{"formula": "CaSn2Se3", "sg": "P-3m1", "xc": "rSCAN", "formation energy [eV per atom]": -1.0}
{"formula": "NaGeBi", "sg": "P6_3mc", "xc": "hybrid DFT (HSE06)", "remark": "doubtful: it includes the strain energy of another functional's geometry", "formation energy [eV per atom]": -0.1}
{"formula": "CoMnS3", "sg": "P21/m", "xc": "mBEEF", "remark": "doubtful: it includes the strain energy of another functional's geometry", "formation energy [eV per atom]": -0.5}
{"formula": "WCrIr6", "sg": "P4/mmm", "xc": "DFT (PBEsol)", "formation energy [eV per atom]": -0.3}
{"formula": "AgAuGaBO4", "sg": "I-4", "xc": "DFT (r2SCAN)", "formation energy [eV per atom]": -1.3}
{"formula": "Cd2Zn3Ga3", "sg": "R32", "xc": "DFT (LDA)", "formation energy [eV per atom]": 0.1}
{"formula": "InTaF6", "sg": "R-3", "xc": "DFT (PBEsol)", "formation energy [eV per atom]": -2.9}
{"formula": "D022 NbPd3", "sg": "I4/mmm", "xc": "MACE-MPA-0 (machine-learned potential)", "formation energy [eV per atom]": -0.4}
{"formula": "TaPd3", "sg": "Pmmn", "lab value": "TaPd3 (I4/mmm): formation enthalpy -144.4 kJ/mol (direct synthesis calorimetry at 1473 K)", "xc": "PET-OMat-S (machine-learned potential)", "formation energy [eV per atom]": -0.5}
{"formula": "LaAg5Se4", "sg": "C2/m", "xc": "hybrid DFT (HSE06)", "remark": "doubtful: it includes the strain energy of another functional's geometry", "formation energy [eV per atom]": -0.7}
{"formula": "Ag2Sn5", "sg": "C2/m", "xc": "hybrid DFT (HSE06)", "remark": "doubtful: it includes the strain energy of another functional's geometry", "formation energy [eV per atom]": 0.1}
{"formula": "Pb2Ta2O7", "sg": "C2/m", "xc": "MACE-MPA-0 (machine-learned potential)", "remark": "doubtful: it relaxed to a cell whose proportions differ from the given one's by over 8%", "formation energy [eV per atom]": -2.4}
{"formula": "C6H12N2S4", "sg": "P-1", "xc": "rVV10", "formation energy [eV per atom]": -0.1}
{"formula": "Ca2MgPt4Ge3", "sg": "P-4m2", "xc": "MACE-MPA-0 (machine-learned potential)", "formation energy [eV per atom]": -0.8}
{"formula": "Ba3Au2P4", "sg": "C2/m", "xc": "PET-OMat-S (machine-learned potential)", "formation energy [eV per atom]": -0.8}
{"formula": "Ga4InAs2Sb3", "sg": "Imm2", "xc": "r2SCAN-L", "remark": "doubtful: it includes the strain energy of another functional's geometry", "formation energy [eV per atom]": -0.3}
{"formula": "LaPdPb", "sg": "P-6m2", "xc": "TPSS", "formation energy [eV per atom]": -0.7}
{"formula": "MoPb2S4Se2", "sg": "P-3m1", "xc": "DFT (LDA)", "remark": "doubtful: it includes the strain energy of another functional's geometry", "formation energy [eV per atom]": -0.2}
{"formula": "BaCa2Cd", "sg": "Cmcm", "xc": "DFT (r2SCAN)", "formation energy [eV per atom]": -0.2}
{"formula": "C5H3Cl2HgI2P", "sg": "C2/c", "xc": "DFT (LDA)", "formation energy [eV per atom]": -0.1}
{"formula": "CdZn6S7", "sg": "R3m", "xc": "DFT (r2SCAN)", "formation energy [eV per atom]": -0.9}
{"formula": "MgIn2Ga", "sg": "I-4m2", "xc": "DFT (PBEsol)", "formation energy [eV per atom]": -0.1}
{"formula": "Nb2MoIr", "sg": "P4/mmm", "xc": "PET-MAD-S 1.6 (machine-learned potential)", "formation energy [eV per atom]": -0.3}
{"formula": "Ga6NP3As2", "sg": "Pm", "xc": "LAK", "remark": "doubtful: it includes the strain energy of another functional's geometry", "formation energy [eV per atom]": -0.4}